First-principles data

At the DFT-PBEsol level, a neutral Pb-on-Ge antisite (next to 4 Si) in PbSi4Ge5 [I-4] (30-atom cell) shows a calculated largest energy gap near the Fermi level of 0.358 eV and a calculated E_LUMO − E_HOMO of 0.358 eV.

At the DFT-PBE level, NiAs-type PtSb shows a volume of 21.4 Å^3/atom. As measured, it has a volume of 20.10 Å³/atom (diffraction).